First-principles data

CrB-type VB (space group Cmcm), -4.5% uniaxial strain along [010], other dimensions held by r2SCAN+rVV10 => electronic density of states near the Fermi level (within about 0.2 eV) 0.266 states/eV per atom, mean magnitude of the group velocity on the Fermi surface 3.922 10⁵ m/s
Mn6ZnGe (space group P-6m2) by PBEsol => electronic density of states near the Fermi level (within about 0.2 eV) 1.411 states/eV per atom, spin polarization near the Fermi level 53.30 %, largest atomic spin magnetic moment 1.162 μB
LaGe3 (space group P63/mmc), on the lattice of EuGe3 by PBEsol+SOC (remark: doubtful) => electronic density of states near the Fermi level (within about 0.2 eV) 0.365 states/eV per atom
Y2Ni3ZnGe4 (space group P-4m2) by PBEsol => electronic density of states near the Fermi level (within about 0.2 eV) 0.367 states/eV per atom
B2 CoTi by PBEsol => electronic density of states near the Fermi level (within about 0.2 eV) 1.115 states/eV per atom, mean magnitude of the group velocity on the Fermi surface 3.164 10⁵ m/s, spin polarization near the Fermi level 13.56 %, Voigt–Reuss–Hill shear modulus 52.61 GPa, modulus of elasticity (Hill average) 143.6 GPa, elastic constant C11 228.0 GPa; vs lab value: shear modulus = 54 GPa, Young's modulus = 143 GPa, C11 = 203 GPa (rectangular parallelepiped resonance)
MgWMn2B4 (space group Pmmm), on the lattice of MgCrMn2B4 by OFR2 => electronic density of states near the Fermi level (within about 0.2 eV) 0.430 states/eV per atom
Ge7C (space group Pmm2) by PBEsol => electronic density of states near the Fermi level (within about 0.2 eV) 0.070 states/eV per atom
Sc4Sb2PS (space group P4/mmm) by r2SCAN => electronic density of states near the Fermi level (within about 0.2 eV) 0.269 states/eV per atom